Computed values

cubic HfNiSi [#216], +0.75% uniaxial strain along [001]
functional: RPBE
volume: 16.6 A^3/atom

tetragonal BaTiO3 [P4mm]
functional: RPBE
calculated direct gap Eg,dir: 2.293 eV
measured: smallest direct gap 3.05 eV (298 K, optical absorption)

tetragonal In3PSb2 [#119], +0.5% biaxial strain in the (001) plane
functional: PET-MAD-S 1.6 (machine-learned potential)
softest optical mode frequency at q = 0 (negative if unstable): 43.33 cm⁻¹

monoclinic Ge2Si [#12], +0.5% biaxial strain in the (001) plane
functional: PET-MAD-S 1.6 (machine-learned potential)
remark: without LO-TO splitting
highest-frequency Γ mode without LO–TO splitting: 452 cm⁻¹

Ni2NCl [P-4m2]
functional: PET-OMat-S (machine-learned potential)
volume: 13.4 A^3/atom

orthorhombic Sn2SSe [#38]
functional: rev-vdW-DF2
volume: 25.5 A^3/atom

cubic PtPdSi [#216]
functional: PBE
K0: 184 GPa

cubic MnZr2Al [#225]
functional: PET-OMat-S (machine-learned potential)
K0: 125 GPa

orthorhombic BaHg2SnSe4 [#23]
functional: PET-OMat-S (machine-learned potential)
K0: 30 GPa

WZ indium arsenide, +1% biaxial strain in the (11-20) plane
functional: PBEsol
out-of-plane strain ε⊥ for the (11-20) orientation: -0.764 %

CuFeHf2O6 [R3]
functional: PBE
net magnetic moment μ: 0.50 μB per atom

rocksalt indium nitride
functional: rev-vdW-DF2
K0: 167 GPa
measured: bulk modulus 163 GPa (rock-salt, high-pressure phase, zero-pressure value, energy-dispersive XRD)

wurtzite boron nitride, +0.8% biaxial strain in the (11-20) plane
functional: GLLB-SC
effective mass of electrons: 0.43 m₀

WTe2, sheet
functional: PBE
remark: without LO-TO splitting
highest-frequency Γ mode without LO–TO splitting: 239 cm⁻¹

tetragonal InGa2P3 [#119]
functional: MACE-MPA-0 (machine-learned potential)
volume: 22.8 A^3/atom

TiZrO4 [Pc]
functional: PBEsol
volume: 10.9 A^3/atom

BiScN2 [C2/m]
functional: PBE
effective mass of electrons: 0.42 m₀

tetragonal Li6NBr3 [#87], -3% uniaxial strain along [100]
functional: PBE
volume: 17.7 A^3/atom
measured: unstrained Li6NBr3 (Fm-3m): volume 17.59 Å³/atom (diffraction)

tetragonal TlSbO2 [#99], -0.75% biaxial strain in the (001) plane
functional: PBE+D3(BJ)
volume: 18.5 A^3/atom

zincblende zinc sulfide [#216], -0.5% uniaxial strain along [110]
functional: PBE+D3(BJ)
volume: 19.4 A^3/atom
measured: unstrained ZnS (F-43m): volume 19.78 Å³/atom (diffraction)

tetragonal ZrHfO4 [#115], at 9 GPa
functional: PBE
a: 3.563 Å
lattice constant c: 5.133 Å
crystallographic density Dx: 8.505 g/cm3
mean nearest-neighbor separation: 2.069 Å
minimum first-shell distance around Zr: 2.074 Å
longest Zr–neighbour distance in the first coordination sphere: 2.074 Å

rhombohedral MgZn3S3Se [#160]
functional: PBE
E_f: -0.92 eV atom⁻¹

tetragonal BaCaZr2O6 [#123]
functional: PBEsol
crystallographic density Dx: 5.331 g/cm3
mean nearest-neighbor separation: 2.227 Å
a: 4.141 Å
lattice constant c: 8.278 Å
shortest Zr nearest-neighbor distance: 2.027 Å

RuIr3Si8 [Cmmm]
functional: PBEsol
crystallographic density Dx: 8.212 g/cm3
mean nearest-neighbor separation: 2.445 Å
a: 8.013 Å
b: 11.37 Å
lattice constant c: 4.005 Å
mean bond length between the Ir site and its 8 nearest neighbours: 2.462 Å

monoclinic MgHg3Ge2Se8 [#5], -0.8% biaxial strain in the (001) plane
functional: PBE
calculated direct gap Eg,dir: 0.579 eV

TiPtSi [F-43m]
functional: GW (G₀W₀@PBEsol)
calculated direct gap Eg,dir: 2.356 eV

rhombohedral CdTiSb2 [#160]
functional: revPBE
calculated energy gap: 0.00 eV

hexagonal NbTiN2Br2 [#187]
functional: PET-OMat-S (machine-learned potential)
remark: doubtful: it relaxed to a cell whose proportions differ from the given one's by over 8%
volume: 19.8 A^3/atom

cubic LaMg [#221], on the lattice of LaHg
functional: PBE
near-Fermi-level density of states (DOS, window half-width ≈ 0.2 eV): 1.003 states/eV per atom
mean Fermi velocity ⟨vF⟩: 3.634 10⁵ m/s

trigonal HfGeCSi [#156]
functional: PBE
calculated energy gap: 0.00 eV

Ag [Cmcm]
functional: EAM (force field)
volume: 18.2 A^3/atom
measured: Ag (Fm-3m): volume 16.87 Å³/atom (diffraction)

Mg2ZnO3 [P-3m1]
functional: r²SCAN
remark: without LO-TO splitting
highest-frequency Γ mode without LO–TO splitting: 635 cm⁻¹